Computed values

- alpha-GaPO4 (P3121): HSE06 computed minimum direct band gap 6.79 eV [observed: band gap = 7.1 eV]
- TlCuZrTe3 (P21/m): HSE06 computed minimum direct band gap 0.77 eV
- tetragonal silicon(IV) sulfide (P42/nmc, No. 137): HSE06 computed minimum direct band gap 2.96 eV
- cubic disodium sulfide: HSE06 computed minimum direct band gap 3.57 eV
- triclinic Hg3TaOF5 (P1, No. 1): HSE06 computed minimum direct band gap 3.09 eV
- K3Al2As3 (P21/m): r2SCAN+rVV10 computed minimum direct band gap 1.82 eV
- RbAg3Nb4O12 (Cm): HSE06 computed minimum direct band gap 3.61 eV
- orthorhombic NaGa(SeO3)2 (Pnma, No. 62): HSE06 computed minimum direct band gap 5.05 eV
- monoclinic Rb2Zn3Te2Se2 (C2, No. 5): HSE06 computed minimum direct band gap 2.10 eV, density 4.75 g cm⁻³, energy relative to the most stable decomposition products 43 meV/atom
- monoclinic Lu(H2PO2)3 (C2/m, No. 12): HSE06 computed minimum direct band gap 6.91 eV
- α-plumbous oxide (P4/nmm, No. 129): r2SCAN+rVV10 computed minimum direct band gap 2.66 eV [observed: smallest direct gap = 2.84 eV (300 K, optical absorption)]
- K2Bi2Ta2WO12 (R-3): HSE06 computed minimum direct band gap 3.69 eV
- tetragonal sodium tetrafluoroaurate(III) (I4/mcm, No. 140): HSE06 computed minimum direct band gap 4.24 eV, computed electronic band gap Eg with SOC included 4.22 eV
- rhombohedral RbNaSn2O3 (R32, No. 155): HSE06 computed minimum direct band gap 2.44 eV, density 4.38 g cm⁻³, energy relative to the most stable decomposition products 46 meV/atom
- orthorhombic KMn2SbSe (Cmcm, No. 63): HSE06 computed minimum direct band gap 1.96 eV
- CsBeP (C2/m): r2SCAN computed minimum direct band gap 2.44 eV
- orthorhombic Na2PdS2 (Cmc21, No. 36): HSE06 computed minimum direct band gap 2.59 eV
- orthorhombic SiNBr (Pca21, No. 29): HSE06 computed minimum direct band gap 5.76 eV
- RaHfS3 (Pnma): HSE06 computed minimum direct band gap 1.81 eV
- monoclinic Li2Tl2SiO4 (P21, No. 4): HSE06 computed minimum direct band gap 2.49 eV
- Re4Se3S5 (P1): HSE06 computed minimum direct band gap 1.68 eV
- LaBiSe3 (Pnma): HSE06 computed minimum direct band gap 1.78 eV
- orthorhombic Ag2HgTeI2 (Imm2, No. 44), spin polarisation off: HSE06+D3 computed minimum direct band gap 1.61 eV, density 6.51 g cm⁻³
- orthorhombic NbI2Cl3 (C2221, No. 20): HSE06 computed minimum direct band gap 1.78 eV